Calculated properties

Calculations on tetragonal ordered Mg0.5Zn0.5Te [P-4m2] with DFT (PBE) yield a calculated lowest direct bandgap of 1.483 eV.
With DFT-LDA, we obtain for Bi2TeSe [P3m1] (on the lattice of Sb2TeSe) (remark: doubtful: the gap is so narrow that the bands may be crossed or inverted) a calculated lowest direct bandgap of 0.085 eV.
Calculations on tetragonal CaSrHf2O6 [P4/mmm] with HSE06@PBE yield a calculated lowest direct bandgap of 5.915 eV.
With GW (G₀W₀@PBE), we obtain for rhombohedral Zn2SnGeO6 [R3] a calculated lowest direct bandgap of 3.291 eV.
With PBE0, we obtain for cubic K3Bi [Fm-3m] a calculated lowest direct bandgap of 1.386 eV.
With GW (G₀W₀@PBE), we obtain for cubic SrTiO3 [Pm-3m] (-0.8% biaxial strain in the (001) plane) a calculated lowest direct bandgap of 3.615 eV. As measured, unstrained SrTiO3 (cubic perovskite, Pm-3m) has a smallest direct gap of 3.75 eV.
With B3LYP, we obtain for orthorhombic Na2NiO2 [Immm] (+3% axial strain along [100] at fixed cross-section) a calculated lowest direct bandgap of 3.863 eV.
With HSE06@PBE, we obtain for K2SnSe3 [P-1] a calculated lowest direct bandgap of 2.487 eV.
With HSE06 hybrid DFT, we obtain for trigonal Mo2S2SeTe [P3m1] (ε_[11-20] = -2%, uniaxial) a calculated lowest direct bandgap of 1.052 eV.
Calculations on rhombohedral LuAl3O6 [R3] with HSE06@PBE yield a calculated lowest direct bandgap of 7.061 eV.
With DFT-LDA, we obtain for monoclinic SnSi5 [P21/m] (biaxially strained by +1% in the (001) plane) a calculated lowest direct bandgap of 0.182 eV.
With DFT-LDA, we obtain for 4H-ZnS a calculated lowest direct bandgap of 2.003 eV. As measured, it has a band gap of 3.85 eV (4H).
Calculations on ZB GaAs (biaxially strained by -0.8% in the (001) plane) with GLLB-SC yield a calculated lowest direct bandgap of 0.623 eV. Experimentally, unstrained GaAs (F-43m) has a band gap of 1.43 eV (bulk).
With GLLB-SC, we obtain for monoclinic ordered MoSe0.75Te1.25 [Pm] (biaxially strained by -3% in the (001) plane) a calculated lowest direct bandgap of 1.027 eV.
Calculations on monoclinic LuInO3 [C2/m] with r2SCAN+rVV10 yield a calculated lowest direct bandgap of 3.159 eV.
With GW (G₀W₀@LDA), we obtain for zinc-blende InP [F-43m] (-2.25% axial strain along [110] at fixed cross-section) a calculated lowest direct bandgap of 1.264 eV. Experimentally, unstrained InP (zincblende, F-43m) has a band gap of 1.34 eV (300 K, direct).
With HSE06@PBE, we obtain for monoclinic ordered Ge0.5Si0.5O2 [Cm] (biaxially strained by -3% in the (100) plane) a calculated lowest direct bandgap of 6.316 eV.
With HSE06@PBE, we obtain for rhombohedral LaYLu2O6 [R32] a calculated lowest direct bandgap of 5.860 eV.
Calculations on cubic AlSb [F-43m] with r2SCAN meta-GGA yield a calculated lowest direct bandgap of 2.003 eV. When AlSb (F-43m) is measured, the smallest direct gap is 2.22 eV (300 K, optical).
Calculations on fluorite-type MgF2 with GW (G₀W₀@PBE) yield a calculated lowest direct bandgap of 10.99 eV. Measurements on MgF2 (P42/mnm) find a band gap of 12.2 eV.
Calculations on 2H-CuGaO2 [P63/mmc] with GW (G₀W₀@PBE) yield a calculated lowest direct bandgap of 2.725 eV. Measurements on CuGaO2 (Pna21) find a band gap of 1.47 eV (powder, diffuse reflectance absorption edge).
With HSE06@PBE, we obtain for rhombohedral ordered Cd0.5Mg0.5S [R3m] (biaxially strained by +1% in the (0001) plane) a calculated lowest direct bandgap of 2.740 eV.
With HSE06@PBE, we obtain for hexagonal ordered Na0.5Li0.5S [P63/mmc] (biaxially strained by +1.5% in the (0001) plane) a calculated lowest direct bandgap of 2.094 eV.
Calculations on an atomically thin sheet of BiSbBr6 with HSE06 hybrid DFT yield a calculated lowest direct bandgap of 3.403 eV.
With HSE06@PBE, we obtain for monoclinic ordered Ga0.5Al0.5As [Cm] a calculated lowest direct bandgap of 1.824 eV.
With DFT (PBEsol), we obtain for ScInGa2O6 [R3] (on the lattice of ScInAl2O6) a calculated lowest direct bandgap of 3.542 eV.
Calculations on In3Ga2Al3N8 [Pm] with r2SCAN meta-GGA yield a calculated lowest direct bandgap of 1.550 eV.
With DFT (PBE), we obtain for CaAl2ZrO6 [P4/mmm] a calculated lowest direct bandgap of 2.462 eV.
With HSE03, we obtain for BN [P-6m2] a calculated lowest direct bandgap of 5.569 eV. Measurements on BN (hexagonal layered, P63/mmc) find a smallest direct gap of 6.36 eV (film, 300 K, photocurrent excitation spectroscopy).
Calculations on trigonal SiSSe [P3m1] (using the GeSSe cell parameters) with PBE+D3(BJ) yield a calculated lowest direct bandgap of 1.387 eV.
Calculations on trigonal MgCd5Se3Te3 [P3m1] with TPSS yield a calculated lowest direct bandgap of 0.578 eV.
Calculations on an atomically thin sheet of ScSbSe2Te with DFT-LDA yield a calculated lowest direct bandgap of 1.289 eV.